formula & symmetry & system & theory & remark & result & experiment \\
\hline
Al7 As3 P4 & R3m & R3m chemical order, 14% hetero-pairs & PBE & - & volume 22.0 Å³/atom & - \\
Pb1 Se2 Zn1 & - & freestanding sheet, biaxial in-plane strain ε = +3% & PBE0@PBE & doubtful & ionization potential 6.86 eV & - \\
Cl1 Cs1 I1 Rb1 & R3m & - & PBE & - & density 3.284 g/cm³; mean distance to the nearest neighbour 3.546 Å; lattice constant a 5.117 Å; lattice constant c 25.47 Å; mean distance from the Rb site to its 6 nearest neighbours 3.580 Å & - \\
C5 Ta3 W2 & I4/mmm & under an applied pressure of 6 GPa & PBE & - & volume 10.8 Å³/atom & - \\
BaFe2S3 & Cmcm & - & SCAN & doubtful: it includes the strain energy of another functional's geometry & formation energy -1.01 eV/atom & - \\
Ir1 Mn6 Pt1 & P$\bar{6}$m2 & (0001) in-plane biaxial strain of +1.5% & PBE & - & density of states at the Fermi level 0.808 states/eV per atom; energy relative to the unstrained cell 8.904 meV/atom; mean in-plane stress, positive in tension 7.751 GPa & - \\
NiO & - & sheet, on the lattice of SnO & HSE06 & - & largest spin moment on one atom 0.000 μB & - \\
Ga4 Mg1 O8 Zn1 & F$\bar{4}$3m & fixed MgZnAl$_{4}$O$_{8}$ cell & PBE & - & calculated band gap 3.38 eV & unstrained Ga4 Mg1 O8 Zn1 (alloy, Fd-3m): band gap = 4.75 eV (optical absorption) \\
Ga5N2P2As & Cm & - & MACE-MPA-0 (machine-learned potential) & - & shear modulus (Hill average) 34.84 GPa; Young's modulus (Hill average) 89.36 GPa & - \\
CuPt-ordered Ga2AsSb & R3m & at 1.5 GPa & PET-OMat-S (machine-learned potential) & - & volume 26.2 Å³/atom & - \\
MnFe2Al & I4/mmm & at 6 GPa & PBEsol & - & largest spin moment on one atom 2.097 μB & - \\
C2 Ge2 Si3 Sn1 & P3m1 & - & revPBE+D3(BJ) & - & formation energy 0.43 eV/atom & - \\
Nb1 O8 Ti3 & P2/m & - & GFN1-xTB (tight binding) & - & volume 9.5 Å³/atom & - \\
Cu1 Ga1 I4 & I$\bar{4}$ & (001) in-plane biaxial strain of +2.25% & PBE & doubtful & hole mass (harmonic mean over directions) 1.643 m_e & - \\
perovskite potassium zinc fluoride & Pm$\bar{3}$m & - & PBEsol & - & Poisson's ratio (Hill average) 0.302; longitudinal speed of sound in a polycrystal 5.753 km/s; transverse speed of sound in a polycrystal 3.063 km/s; elastic Debye temperature 429.9 K & Poisson's ratio = 0.289 (perovskite, 295 K, Hill average of measured single-crystal constants, ultrasonic pulse), longitudinal speed of sound = 5.733 km/s (cubic perovskite, 295 K, isotropic Hill average of measured single-crystal elastic constants, ultrasonic pulse), transverse speed of sound = 3.121 km/s (perovskite, 295 K, Hill average of measured single-crystal constants, ultrasonic pulse), Debye temperature = 437.3 K (cubic perovskite, 295 K, from elastic constants, from Hill-average sound velocities, ultrasonic pulse) \\
Ca1 Cd1 Sn2 & P4/mmm & (001) in-plane biaxial strain of +2.4% & PBE & - & volume 27.0 Å³/atom & - \\